| Compound | Space group | Case | Theory | Result | lab value |
|---|---|---|---|---|---|
| BeMg2ZnSeTe3 | #38 | - | DFT (r2SCAN) | calculated smallest direct gap 1.794 eV | - |
| γ-InSe | - | +1.12% [1-100]/[11-20] shear strain | r2SCAN+rVV10 | calculated smallest direct gap 0.799 eV | unstrained InSe (rhombohedral, R3m): smallest direct gap 1.35 eV |
| Na4BeAs2 | #166 | - | DD-PBE0+SOC | calculated smallest direct gap 1.691 eV | - |
| YSc3O8 | #8 | ε_biax = +1.6% in the (010) plane, all other strains zero | hybrid DFT (HSE06) | calculated smallest direct gap 5.402 eV | - |
| ordered Mg0.4Cd0.6Te | #160 | under biaxial strain of -1% in the (10-10) plane | hybrid DFT (HSE06) | calculated smallest direct gap 1.981 eV; strain energy 1.296 meV per atom; average of the two in-plane principal stresses (tension taken as positive) -0.602 GPa | Mg0.4Cd0.6Te (alloy, F-43m): band gap 2.35 eV (film, 5 K) |
| BaLaCuS2Se | #63 | - | hybrid DFT (HSE06) | calculated smallest direct gap 2.333 eV | - |
| Li3N | #221 | under uniaxial strain of -2% in the [001] direction | WC | calculated smallest direct gap 1.552 eV | - |
| Mg6TiO8 | #225 | - | DSH | calculated smallest direct gap 7.767 eV | - |
| Si | #12 | under uniaxial strain of +1% in the [100] direction | DFT (PBEsol) | calculated smallest direct gap 0.446 eV | unstrained Si (Fd-3m): smallest direct gap 3.43 eV (0 K, at zone centre) |
| MgPo | #216 | - | hybrid DFT (HSE06) | calculated smallest direct gap 1.825 eV; hole effective mass (harmonic mean over directions) 0.276 m₀; VRH shear modulus G 11.32 GPa; VRH Young's modulus 30.36 GPa; second-order elastic constant C11 41.22 GPa; second-order elastic constant C12 27.25 GPa | - |
| SrPbCd2O2S2 | #156 | - | hybrid DFT (HSE06) | calculated smallest direct gap 2.915 eV | - |
| InCl | #63 | under biaxial strain of +0.75% in the (001) plane | DFT (r2SCAN) | calculated smallest direct gap 1.588 eV | - |
| Cu2CrS4 | #111 | - | SCAN0 | calculated smallest direct gap 2.171 eV | - |
| Ca3S2Se | #164 | ε_biax = -3.6% in the (10-10) plane, all other strains zero | r2SCANh | calculated smallest direct gap 3.749 eV | - |
| Li2AlBSe4 | #82 | - | r2SCAN+D4 | calculated smallest direct gap 3.013 eV | - |
| Ba2AlAsO6 | #225 | - | QSGW | calculated smallest direct gap 3.671 eV | - |
| monoclinic HfO2 | #14 | under an applied pressure of 2 GPa | DFT (r2SCAN) | calculated smallest direct gap 4.688 eV | HfO2 (monoclinic, P21/c) at ambient pressure: smallest direct gap 5.61 eV (powder, 300 K, diffuse reflectance) |
| zinc-blende GaAs | F-43m | -1% biaxial strain in the (110) plane | PBEsol+D3 | calculated smallest direct gap 0.614 eV | unstrained GaAs (sphalerite, F-43m): band gap 1.43 eV (at Γ) |
| ordered MgZnSn0.5Si0.5O4 | #12 | - | DFT (r2SCAN) | calculated smallest direct gap 3.243 eV | - |
| tetragonal scheelite BiVO4 | I41/a | - | hybrid DFT (HSE06) | calculated smallest direct gap 3.488 eV | - |
| Sc2ZnSnO6 | #146 | under uniaxial strain of -2% in the [0001] direction | hybrid DFT (HSE06) | calculated smallest direct gap 4.904 eV | - |
| GaSbSe4 | P-42c | on the lattice of GaPSe4 | TPSSh | calculated smallest direct gap 1.936 eV | - |
| HP-Bi2O3 | - | under biaxial strain of -1.6% in the (0001) plane | GW (G₀W₀@r2SCAN) | calculated smallest direct gap 2.430 eV | unstrained Bi2O3 (β, tetragonal, P-421c): band gap 2.58 eV |
| AlNbO4 | #65 | ε_biax = +2% in the (100) plane, all other strains zero | DD-r2SCANH | calculated smallest direct gap 3.749 eV | - |
| ordered Mg0.2Cd0.8S0.2Se0.8 | #44 | - | mTASK | calculated smallest direct gap 2.602 eV | - |
| Al3BN2P2 | #8 | lattice fixed to that of Al3BN2As2 | hybrid DFT (HSE06) | calculated smallest direct gap 1.250 eV | - |
| YInGa2N4 | #82 | under biaxial strain of -2.4% in the (001) plane | DFT (r2SCAN) | calculated smallest direct gap 2.018 eV | - |
| Cd2OS | #156 | under an applied pressure of 1 GPa | hybrid DFT (HSE06) | calculated smallest direct gap 0.576 eV | - |
| KNaTeBr4Cl2 | #5 | - | HSE12 | calculated smallest direct gap 3.717 eV | - |
| ordered Cs0.25Rb0.25K0.5I | #10 | under an applied pressure of 4 GPa | DFT (PBEsol) | calculated smallest direct gap 4.003 eV | - |
| ordered Ga0.5Al0.5P0.5As0.5 | #160 | under uniaxial strain of -3% in the [0001] direction | SCAN0 | calculated smallest direct gap 2.745 eV; strain energy 9.468 meV per atom; σ (uniaxial, tension positive) -4.891 GPa | - |
| ordered Si0.5Ge0.5 | #166 | - | hybrid DFT (HSE06) | calculated smallest direct gap 1.398 eV | - |